Computed values

PBE gives monoclinic strontium lead tin oxide (Sr2PbSnO6) [C2/m] (+1.5% biaxial strain in the (001) plane) a lattice parameter a of 10.34 Å, a lattice constant b of 5.982 Å, a length of lattice vector c of 5.922 Å, a mass density of 6.687 g/cm3, an average nearest-neighbor distance ⟨d_NN⟩ of 2.193 Å and a shortest Sn–neighbor distance in the first coordination shell of 2.102 Å.
WC predicts that hexagonal manganese telluride (MnTe) [P63/mmc] (+3% biaxial strain in the (11-20) plane, other dimensions held) has a net spin moment of 0.00 μB/atom.
PBE gives trigonal aluminum indium gallium oxide (AlInGa2O6) [P-3m1] (+1.5% biaxial strain in the (10-10) plane) an atomic volume of 11.2 Å3/atom.
r2SCAN gives ThB12 [Fm-3m] (+2.4% biaxial strain in the (111) plane, other dimensions held) a calculated band gap of 0.00 eV.
LDA predicts that WZ InP (+2.4% uniaxial strain along [0001]) has an E_strained − E_unstrained of 5.315 meV atom⁻¹ and a tension-positive uniaxial stress of 2.849 GPa.
PBE0@PBE predicts that monoclinic Sn2Ge2SeTe3 [Pm] (+0.5% biaxial strain in the (001) plane) has a calculated band gap of 1.43 eV.
rigid-ion Morse (force field) gives orthorhombic TiSi3O8 [Cmmm] (-0.8% biaxial strain in the (100) plane) an atomic volume of 8.8 Å3/atom.
PBE predicts that rhombohedral Co-Ag compound CoAg [R-3m] (at 6 GPa) has a calculated band gap of 0.00 eV.
PBE gives cubic magnesium iridium oxide (MgIr2O4) [Fd-3m] (remark: without LO-TO splitting) a top zone-centre optical mode of 555 cm^-1.
MACE-MPA-0 (machine-learned potential) predicts that Ta5Nb3C8 [R-3m] has an atomic volume of 11.3 Å3/atom.
PET-OMAD-S (machine-learned potential) predicts that cadmium telluride (CdTe) has a polycrystalline longitudinal elastic wave velocity v_l of 3.188 km s⁻¹, a transverse elastic wave velocity in the polycrystal of 1.534 km s⁻¹ and an elastic Debye temperature θ_D of 158.0 K. When CdTe (F-43m) is measured, the longitudinal speed of sound is 3.35 km/s (zincblende), the transverse speed of sound is 1.7 km/s (zincblende, 300 K) and the Debye temperature is 160.8 K (from elastic constants, limit T to 0 K).
PBE gives tetragonal indium antimonide (InSb) [P4/mmm] an atomic volume of 28.1 Å3/atom. Experiment gives InSb (F-43m) a volume of 33.85 Å³/atom (diffraction).